compound & space group & system & functional & remark & result & measured \\
\hline
MoPt2-type VNi$_2$ & - & c > b > a & PBEsol & - & a-axis lattice constant 2.496 Å; b-axis lattice constant 3.521 Å; c-axis length 7.505 Å & a = 2.559, b = 3.549, c = 7.641 Å (diffraction, on the paper's own axes) \\
GaN (wurtzite), Mg content 16.7% and Zr content 16.7% of cation sites & - & (0001) epitaxial film, -2% biaxial strain, alloy modeled by one Ga$_{32}$Mg$_8$Zr$_8$N$_{48}$ SQS & r²SCAN+rVV10 & not checked against measurements & unit-cell parameter a 3.221 Å; unit-cell parameter c 5.300 Å & - \\
Ir$_{0.5}$Rh$_{0.5}$ (fcc, random solid solution) & - & - & r2SCAN & - & a-axis lattice parameter 3.823 Å; average bond length between iridium atoms 2.701 Å; mean first-neighbor Ir-Rh distance 2.703 Å; average bond length between rhodium atoms 2.707 Å & - \\
ZrIr & Cmcm & - & PBEsol & - & a-axis lattice constant 3.3939 Å; b-axis lattice constant 19.533 Å; c-axis length 4.3212 Å & - \\
Heusler AgAuZn$_2$ & - & - & r2SCAN & - & a-axis lattice constant 6.2844 Å & a = 6.296 Å (diffraction) \\
rutile-structured TiO$_2$ with Ti-site co-substitution of 2 Ga and 1 W per 8-f.u. supercell & - & minimum-energy configuration among those sampled, fully optimized, C2/m symmetry, axes as in undistorted rutile, ordered a ≤ b & LDA & not checked against measurements; its symmetry isn't settled & cell parameter a 4.561 Å; b lattice parameter 4.561 Å; c-axis length 2.931 Å; volume per formula unit 30.49 Å3; maximum deviation from 90° of the angles between lattice vectors 0.9 ° & - \\
zinc-blende-type AlN alloyed with Ca and Si at cation fractions of 12.5% and 12.5%, respectively & - & σ = 0, single SQS configuration, Al$_{36}$Ca$_6$Si$_6$N$_{48}$ & LDA & not checked against measurements & unit-cell parameter a 4.413 Å & - \\
cubic ScAg$_2$In & Fm-3m, #225 & - & r2SCAN & - & a-axis lattice constant 6.740 Å & a = 6.72 Å \\
polar orthorhombic (Pca21) ZrO2 with Ce on 6.25% of the cation sites, with the dopants filling adjacent cation planes in turn, normal to the polar phase's b axis & - & stress-free, Zr30Ce2O64 cell & r2SCAN & - & unit-cell parameter a 5.305 Å; unit-cell parameter b 5.099 Å; unit-cell parameter c 5.123 Å & - \\
layered hexagonal (held flat) AlN with B on 25% of the cation sites, with the dopants filling adjacent basal planes in turn & - & stress-free, Al36B12N48 cell & LDA & not checked against measurements & unit-cell parameter a 3.270 Å; unit-cell parameter c 3.961 Å & - \\
beta1-Cu3Al & Fm-3m & - & PBEsol & the lattice has imaginary phonons at 295 K in one or more functionals & a-axis lattice constant 5.7674 Å & a = 5.84 Å (β1, BiF3 type, listed for 300-600 C) \\
rutile TiO$_2$ with 2 Ti replaced by Al and 2 interstitial lithium in a supercell of 8 formula units & - & lowest-energy configuration found, relaxed to zero stress, space group C2, parent rutile axes with a ≤ b & LDA & not checked against measurements & cell parameter a 4.543 Å; b lattice parameter 4.680 Å; c-axis length 2.867 Å; volume per formula unit 30.48 Å3; maximum deviation from 90° of the angles between lattice vectors 0.3 ° & - \\